DFT results

formula & symmetry & system & theory & remark & result & experiment \\
\hline
rhombohedral InB4NAs4 & R3m & - & HSE06 hybrid DFT & - & calculated lowest direct band-gap energy E_dir 1.004 eV & - \\
open-framework silicon (Si24) & - & -0.5% biaxial strain parallel to (010) & DD-r2SCANH & - & calculated lowest direct band-gap energy E_dir 1.171 eV & unstrained Si (Cmcm): smallest direct gap = 1.39 eV (powder, optical absorption edge) \\
aluminum nitride & - & -0.8% biaxial strain parallel to (11-20) & vdW-DF2 & - & calculated lowest direct band-gap energy E_dir 4.295 eV & unstrained AlN (hexagonal, P63mc): band gap = 6.28 eV (0 K) \\
orthorhombic Cd3Se2Te & Pmm2 & using the Hg3Se2Te cell parameters & M05 & - & calculated lowest direct band-gap energy E_dir 2.320 eV & - \\
rhombohedral K2H6GeO6 & R-3 & - & HSE06 hybrid DFT & - & calculated lowest direct band-gap energy E_dir 6.245 eV & - \\
trigonal Ca3SSe2 & P-3m1 & at p = 2 GPa & HSE06 hybrid DFT & - & calculated lowest direct band-gap energy E_dir 3.949 eV & - \\
Ag3TaSSe3 & R3m & -2.25% biaxial strain in the (0001) plane & DFT (PBEsol) & - & calculated lowest direct band-gap energy E_dir 2.088 eV & - \\
rhombohedral Cd4ZnS4Se & R3m & +2.4% biaxial strain parallel to (0001) & HSE06 hybrid DFT & - & calculated lowest direct band-gap energy E_dir 1.980 eV & - \\
trigonal KScSe2 & P-3m1 & - & GW (G₀W₀@HSE06) & - & calculated lowest direct band-gap energy E_dir 3.648 eV & - \\
monoclinic PbGeSi4 & Cm & - & HISS & - & calculated lowest direct band-gap energy E_dir 0.986 eV & - \\
tetragonal W2SO5 & P4mm & +1% biaxial strain parallel to (110) & HSE06 hybrid DFT & - & calculated lowest direct band-gap energy E_dir 1.839 eV; energy relative to the unstrained structure 2.073 meV/atom; mean in-plane stress σ_∥ (positive = tensile) 1.699 GPa & - \\
orthorhombic CsLiCu2Br4 & I222 & +1% [100] uniaxial strain & DD-RSH-CAM & doubtful: the differences between the cells may be largely numerical noise or rounding & calculated lowest direct band-gap energy E_dir 6.508 eV & - \\
monoclinic Ca4Zn2SbAsBi2 & Cm & - & evGW0@r2SCAN & - & calculated lowest direct band-gap energy E_dir 0.896 eV & - \\
monoclinic Co2SbAsS2 & P21 & +3% [001] uniaxial strain & HSE06 hybrid DFT & - & calculated lowest direct band-gap energy E_dir 1.767 eV; energy relative to the unstrained structure 11.89 meV/atom; uniaxial normal stress (compression negative) 8.012 GPa & - \\
orthorhombic calcium zirconate & Pnma & - & HSE03 & - & calculated lowest direct band-gap energy E_dir 5.383 eV & - \\
I8BrCl3 & P1 & -2.25% biaxial strain in the (100) plane, other dimensions held & DD-r2SCANH & - & calculated lowest direct band-gap energy E_dir 2.604 eV & - \\
orthorhombic calcium peroxide & Pna21 & - & r2SCAN meta-GGA & - & calculated lowest direct band-gap energy E_dir 4.224 eV & - \\
YTlTe2 & R-3m & - & GLLB-SC & - & calculated lowest direct band-gap energy E_dir 2.379 eV & - \\
gallium arsenide & - & +2.4% [111] uniaxial strain & N12-SX & - & calculated lowest direct band-gap energy E_dir 1.202 eV; energy relative to the unstrained structure 7.331 meV/atom; uniaxial normal stress (compression negative) 3.115 GPa & unstrained GaAs (zincblende, F-43m): band gap = 1.4 eV \\
Li2AlIrO4 & P2/m & +1% biaxial strain in the (100) plane & DSH & - & calculated lowest direct band-gap energy E_dir 5.179 eV & - \\
orthorhombic AuBO2 & Fmmm & - & HSE06 hybrid DFT & - & calculated lowest direct band-gap energy E_dir 2.540 eV; hole effective mass (harmonic mean over directions) 1.019 mₑ & - \\
trigonal TiSi2C3 & P3m1 & - & M06-2X & - & calculated lowest direct band-gap energy E_dir 4.177 eV & - \\
trigonal CaZn5O6 & P31m & - & r2SCAN meta-GGA & - & calculated lowest direct band-gap energy E_dir 1.704 eV & - \\
Sc4GaAl3N8 & R3m & on the lattice of Sc4InAl3N8 & r2SCAN+D3(BJ) & - & calculated lowest direct band-gap energy E_dir 1.489 eV & - \\